Calculated properties

- wurtzite GaN (space group P63mc, #186), +3% biaxial strain in the (11-20) plane: PET-MAD-S 1.6 (machine-learned potential) cell volume per atom 11.9 A^3/atom [measured: unstrained GaN (P63mc): volume 11.52 Å³/atom (diffraction)]
- K2HfNbO6 (space group Fm-3m): r2SCAN meta-GGA cell volume per atom 13.4 A^3/atom
- Cd3STe2 (space group Imm2, #44): DFT (PBEsol) cell volume per atom 30.8 A^3/atom
- ordered AlP0.2Sb0.8 (space group R3m, #160), at 3 GPa: LAK cell volume per atom 27.3 A^3/atom